First-principles data

With MACE-MPA-0 (machine-learned potential), we obtain for cubic strontium titanium oxide (-1.5% biaxial strain in the (001) plane) a volume per atom of 12.0 Å^3/atom. Measurements on unstrained SrTiO3 (Pm-3m) find a volume of 11.85 Å³/atom (diffraction). With PBEsol, we obtain for InGaSeTe [P42/mcm] a computed band gap Eg of 0.00 eV. Calculations on SnSi3O8 [Cmmm] (-1.2% uniaxial strain along [100]) with rigid-ion Morse (force field) yield an E_strain of 1.473 meV atom⁻¹ and a σ (uniaxial, tension positive) of -4.326 GPa. Calculations on silver chromium disulfide [R3m] (spins alternating (0001) planes) with PBEsol yield a volume per atom of 17.4 Å^3/atom. Measurements on AgCrS2 (R3m) find a volume of 17.93 Å³/atom (4 K, diffraction). Calculations on PtCoGeSi [P2_1] with r²SCAN yield a D(E) averaged from about 0.2 eV below to about 0.2 eV above EF of 0.484 states/eV per atom. Calculations on W6Mo [Fmmm] (-1% biaxial strain in the (010) plane) with PBEsol yield a longest W bond length in the first coordination shell of 2.737 Å and a strain along the (010) plane normal of 0.851 %. With PBEsol, we obtain for Cu3Sb2 [Pn-3m] a lowest zone-center optical phonon frequency (negative if imaginary) of -46.37 cm⁻¹. Calculations on CoCu2 [I4/mmm] (-1% biaxial strain in the (110) plane) with PBEsol yield a cell parameter a of 2.465 Å, a lattice parameter c of 10.92 Å, a density of 9.319 g/cc, a mean NN distance of 2.465 Å, a minimum first-shell coordination distance d_min of Co of 2.465 Å and a longest Co bond length in the first coordination shell of 2.525 Å. Calculations on CoNiGeSi [Pmn2_1] (-0.75% uniaxial strain along [100]) with CHGNet 0.3.0 (machine-learned potential) yield a volume per atom of 12.7 Å^3/atom. Calculations on Ba3ZrTi2O9 [Cmm2] (at 10 GPa) with PBEsol (remark: doubtful) yield a direction-averaged hole mass mh (harmonic mean) of 1.101 m0. With PBEsol, we obtain for ZrSiC2 [Cm] a volume per atom of 13.1 Å^3/atom. Calculations on Pt2Re2S7Se [P3m1] with PBE+D3(BJ) yield a volume per atom of 17.9 Å^3/atom. Calculations on orthorhombic nickel monogermanide (-1% biaxial strain in the (001) plane) with SevenNet-0 (machine-learned potential) yield an E_strain of 1.074 meV atom⁻¹ and a mean in-plane stress (negative in compression) of -1.240 GPa. With PBE, we obtain for TmCo6Ge6 [P6/mmm] a formation energy per atom of -0.35 eV/atom. Calculations on NaCl-type caesium iodide (+3% biaxial strain in the (001) plane) with PBEsol yield a volume per atom of 58.9 Å^3/atom. Experimentally, unstrained CsI (Pm-3m) has a volume of 47.62 Å³/atom (diffraction). With LDA, we obtain for SiSb [P-6m2] a computed band gap Eg of 0.00 eV. Calculations on TaNb5N6 [Cm] (+3% biaxial strain in the (001) plane, other dimensions held) with LDA yield a computed band gap Eg of 0.00 eV. With PET-OMat-S (machine-learned potential), we obtain for fcc cobalt metal a Hill shear modulus of 97.31 GPa, a Hill Young's modulus EH of 244.9 GPa, a C11 of 240.7 GPa, a C12 of 132.7 GPa and a C44 of 144.3 GPa. Measurements on it find a Young's modulus of 199.7 GPa (β (fcc), 298 K), a C11 of 225 GPa (298 K), a C12 of 160 GPa (298 K) and a C44 of 92 GPa (298 K). Measurements on Co (P63/mmc) find a shear modulus of 78.5 GPa (298 K). Calculations on L12 Pt3Sn with MACE-MPA-0 (machine-learned potential) yield a bulk modulus K of 205 GPa. With HSE06@PBE, we obtain for ReO3-type tungstic oxide (+1.6% biaxial strain in the (111) plane) a computed minimum direct band gap of 3.078 eV. In experiments on unstrained WO3 (P21/c), the smallest direct gap is 3.5 eV (direct optical gap, photoelectrochemical). Calculations on CsSnI2Br perovskite [P4/mmm] (-1.5% uniaxial strain along [100]) with PET-MAD-S 1.6 (machine-learned potential) yield an E_strain of 1.244 meV atom⁻¹ and a σ (uniaxial, tension positive) of -0.610 GPa. With PBEsol, we obtain for In3Ga2AlP6 [P3m1] (+1.2% biaxial strain in the (0001) plane) a volume per atom of 23.2 Å^3/atom. Calculations on SrNi2Ge2 [I4/mmm] with vdW-DF-cx yield a D(E) averaged from about 0.2 eV below to about 0.2 eV above EF of 0.648 states/eV per atom. With PBEsol, we obtain for Cd6S3SeTe2 [Pmm2] a computed minimum direct band gap of 0.467 eV.